Simulation summary

## ReMoW2S8 (P3m1)
r2SCAN+D3(BJ) results
density of states within about 0.4 eV of the Fermi level: 0.277 states/eV per atom

## EuSiSb2 (P3m1)
SCAN results
remark: doubtful: it includes the strain energy of another functional's geometry
energy of formation: -0.01 eV per atom

## Pb2MoO5 (C2/m)
PET-OMat-S (machine-learned potential) results
volume: 18.4 Å³ per atom
experiment: volume = 16.98 Å³/atom (diffraction)

## Al5GaPSb4As (Pm)
PBE results
volume: 27.3 Å³ per atom

## Pd2NdAs2 (I4/mmm)
PBEsol results
density of states within about 0.2 eV of the Fermi level: 3.490 states/eV per atom
spin polarisation near the Fermi level: 89.23 %
largest spin moment on one atom: 3.337 μB

## CuAu-ordered In0.5Ga0.5Sb, biaxially strained by -0.5% in the (001) plane
PBE+D3(BJ) results
energy relative to the unstrained cell: 0.355 meV/atom
mean in-plane stress, positive in tension: -0.335 GPa

## ordered Ba0.5Sr0.5TiO3 (Amm2)
PBE results
energy of formation: -3.13 eV per atom

## W3NbS8 (Pmm2), +0.75% [100]/[001] shear strain
LDA results
density of states within about 0.4 eV of the Fermi level: 0.230 states/eV per atom

## YScO3 (R3c)
SevenNet-0 (machine-learned potential) results
energy of formation: -3.57 eV per atom

## WMoS4, sheet
GLLB-SC results
theoretical band gap: 2.32 eV

## GdRu3Si2 (P6/mmm)
MACE-MPA-0 (machine-learned potential) results
volume: 16.5 Å³ per atom

## PdS2 (Pbca), -2% uniaxial strain along [001]
LDA results
density of states within about 0.4 eV of the Fermi level: 0.256 states/eV per atom

## Zn2CaPSb (Pmmm)
LAK results
theoretical band gap: 0.00 eV

## MoTiNbN3 (Amm2)
optB88-vdW results
volume: 10.3 Å³ per atom

## YCrO3 (R-3c)
PBE results
theoretical band gap: 1.57 eV

## PtNbTe4 (P2/m)
PET-OMat-S (machine-learned potential) results
remark: doubtful: it includes the strain energy of another functional's geometry
energy of formation: -0.27 eV per atom

## Li2Co3TaO8 (R-3m)
MACE-MPA-0 (machine-learned potential) results
lowest optical phonon at the zone centre (negative if imaginary): 93.78 cm⁻¹

## NiCo2RuSi8 (C2/m), at 12 GPa
PBE results
longest distance from Ni to its first shell of neighbours: 2.335 Å
change in volume: -5.909 %

## Ag5PS4Cl2 (Amm2)
r2SCAN results
theoretical band gap: 1.91 eV
experiment: optical gap = 2.71 eV (at room temperature, by diffuse reflectance)

## Al9CuAg2 (P4/mmm)
EAM (force field) results
shear modulus (Hill average): 31.42 GPa
Young's modulus (Hill average): 85.28 GPa
elastic constant C11: 134.5 GPa
elastic constant C12: 85.97 GPa
elastic constant C13: 83.05 GPa
elastic constant C33: 123.3 GPa

## Fe (Fm-3m), +1.6% biaxial strain in the (001) plane
LDA results
remark: doubtful
density of states within about 0.2 eV of the Fermi level: 1.613 states/eV per atom
mean Fermi velocity: 3.940 10⁵ m/s

## ZnPbTe2, ultrathin sheet
AM05 results
remark: doubtful
electron affinity: 4.05 eV

## Te3O4 (Pmmm)
HSE06 results
theoretical smallest direct gap: 0.760 eV

## ordered Mg0.4Zn0.6O (Cm)
rigid-ion Morse (force field) results
volume: 11.8 Å³ per atom

## ordered Sn0.25Si0.75 (P-4m2)
PBEsol results
bulk modulus: 76 GPa

## Cu4InBi (P-6m2), at 4 GPa
TPSS results
density of states within about 0.2 eV of the Fermi level: 0.312 states/eV per atom

## ordered Al0.25Ga0.75P (P-43m)
PET-OMat-S (machine-learned potential) results
lowest optical phonon at the zone centre (negative if imaginary): 99.36 cm⁻¹

## rock salt hafnium nitride (Fm-3m)
AM05 results
volume: 11.4 Å³ per atom
experiment: volume = 11.53 Å³/atom (diffraction)

## NbBiSn2O6 (P4/mmm)
PBEsol results
density of states within about 0.2 eV of the Fermi level: 0.230 states/eV per atom

## ordered Sn0.2Si0.8C (I-4m2)
PBEsol results
remark: doubtful
hole mass (harmonic mean over directions): 0.528 m_e

## ordered W0.75Mo0.25SeTe (Pmm2), biaxially strained by +1.5% in the (010) plane
PET-OMat-S+D3(BJ) (machine-learned potential) results
volume: 23.0 Å³ per atom

## Pt4SiGe3 (Pm)
PET-OMat-S (machine-learned potential) results
remark: without LO-TO splitting
top optical phonon: 332 cm⁻¹